Calculated properties

Formula	Symmetry	Theory	Lattice parameter a [Å]	Unit-cell parameter b [Å]	Lattice parameter c [Å]	Theoretical density [g/cm^3]	Mean nearest-neighbor separation [Å]	β (conventional cell) [deg]	lab value
NbAs2	C2/m	LDA	9.271	3.341	7.715	7.745	2.578	119.4	a = 9.402, b = 3.395, c = 7.821 Å (powder X-ray diffraction, on the paper's own axes), density 7.41 g/cm³ (monoclinic)